Simulation summary

[DFT (PBE)] WSi2 (space group P6/mmm, No. 191): volume = 14.1 Å³/atom [expt.: WSi2 (I4/mmm): volume 13.48 Å³/atom (diffraction)]
[DFT (r2SCAN)] AlSb: formation energy = -0.27 eV/atom [expt.: formation enthalpy -12.44 kcal/mol (sphalerite, 298 K, extrapolated from 800 K with constant ΔCp, solid-electrolyte emf)]
[DFT-LDA] InBN2 (space group R3m, No. 160), at 8 GPa: theoretical smallest direct gap = 0.855 eV
[DFT (r2SCAN)] Cu2HgCl4 (space group I-42m, No. 121) (remark: doubtful): lattice constant c = 12.03 Å
[MACE-MPA-0 (machine-learned potential)] CsLiNiF6 (space group F-43m, No. 216) (remark: without LO-TO splitting): highest zone-center phonon = 534 cm-1
[DFT (PBEsol)] HfNb3Mo2C3 (space group P3m1): density of states within about 0.2 eV of the Fermi level = 0.494 states/eV per atom
[PBEsol+D3(BJ)] Si2N2O (space group Cmc21), -2.4% biaxial strain in the (001) plane: electron effective mass = 0.45 m_e
[GFN1-xTB (tight binding)] ordered GaP0.5As0.5 (space group Cm, No. 8), +2.4% isotropic strain within the (010) plane: energy relative to the unstrained cell = 10.45 meV/atom, mean in-plane stress, positive in tension = 2.774 GPa
[DFT (PBEsol)] LiVNCl (space group P-6m2, No. 187): density = 3.806 g/cm³, mean distance to the nearest neighbour = 2.181 Å, lattice constant a = 2.906 Å, lattice constant c = 12.81 Å, mean distance from the V site to its 6 nearest neighbours = 2.221 Å
[DFT (PBEsol)] L21 Cu2NiSn: lattice constant a = 5.981 Å, density = 9.451 g/cm³, mean distance to the nearest neighbour = 2.590 Å [expt.: a = 5.92 Å (Cu2AlMn type (L21))]
[PBE+U] Na4CuNiF8 (space group I4/mcm, No. 140): formation energy = -2.56 eV/atom
[DFT (PBEsol)] NiVTe4 (space group P2_1/m, No. 11), +1.2% uniaxial strain parallel to [010]: theoretical band gap = 0.00 eV
[PBE+D3(BJ)] TaNbS2Te2 (space group P-6m2, No. 187): volume = 21.6 Å³/atom
[DFT (PBE)] W3Cu (space group P2/m, No. 10): density of states within about 0.2 eV of the Fermi level = 0.699 states/eV per atom
[LDA (VWN)] CrB-type SrSi, +1.2% isotropic strain within the (100) plane: density of states within about 0.2 eV of the Fermi level = 0.394 states/eV per atom
[DFT (PBEsol)] ordered In0.5Ga0.5Se, 2D form (remark: doubtful): electron affinity = 4.44 eV
[DFT-LDA] Al3InGaN5 (space group R3m, No. 160): electron effective mass = 0.36 m_e
[DFT (PBE)] HfN (space group P63/mmc), -3% biaxial strain in the (0001) plane (remark: doubtful): mean Fermi velocity = 5.240 10⁵ m/s
[DFT (r2SCAN)] BaSrZr2O6 (space group P4/mmm, No. 123): energy relative to the Pmm2 structure = 0.06 meV/atom
[DFT (r2SCAN)] CdZn2OTe2 (space group Cm, No. 8): formation energy = -0.69 eV/atom
[DFT (PBE)] ordered Sc0.5In0.5N (space group R-3m, No. 166), +1.5% uniaxial strain parallel to [1-100]: lattice constant a = 3.319 Å, lattice constant c = 15.72 Å, density = 6.295 g/cm³, mean distance to the nearest neighbour = 2.284 Å, shortest distance from N to its first shell of neighbours = 2.265 Å, longest distance from N to its first shell of neighbours = 2.382 Å
[hybrid DFT (HSE06)] Pb2FeNbO6 (space group Fm-3m), spins alternating (111) planes: largest spin moment on one atom = 4.221 μB [expt.: PbFe0.5Nb0.5O3 (alloy, rhombohedral perovskite, R3): ordered moment 0.8 μB (polycrystal, for Fe, 77 K, neutron diffraction)]
[revPBE] fcc Nb: density of states within about 0.2 eV of the Fermi level = 1.531 states/eV per atom, mean Fermi velocity = 4.860 10⁵ m/s
[DFT (PBE)] CaF2 (space group Pmc2_1, No. 26): formation energy = -3.72 eV/atom [expt.: CaF2 (Fm-3m): formation enthalpy -290.3 kcal/mol, or -4.196 eV/atom]
[HSE06@PBE] Mg2ZnO3 (space group P-6m2, No. 187), (0001) in-plane biaxial strain of +1%, no out-of-plane cell relaxation: theoretical smallest direct gap = 4.185 eV
[DFT (r2SCAN)] P2Te2S, 2D form: electron affinity = 3.81 eV
[DFT (PBEsol)] Zr2TiN3 (space group P2_1/m, No. 11): formation energy = -1.92 eV/atom
[PET-OMat-S (machine-learned potential)] Co2IrNiAs2 (space group P-62m, No. 189): lowest optical phonon at the zone centre (negative if imaginary) = -30.08 cm⁻¹
[PET-OMAD-S (machine-learned potential)] GaSe, 2D form, +1.5% uniaxial strain along the shortest lattice vector (remark: without LO-TO splitting): highest zone-center phonon = 296 cm-1
[DFT (PBEsol)] Ge5Si (space group P3m1, No. 156): volume = 22.4 Å³/atom
[DFT-LDA] Ti5SiC6 (space group P31m): density of states within about 0.4 eV of the Fermi level = 0.119 states/eV per atom
[DFT (PBEsol)] TiCrCN (space group P4/mmm, No. 123) (remark: not the ground state): volume = 9.1 Å³/atom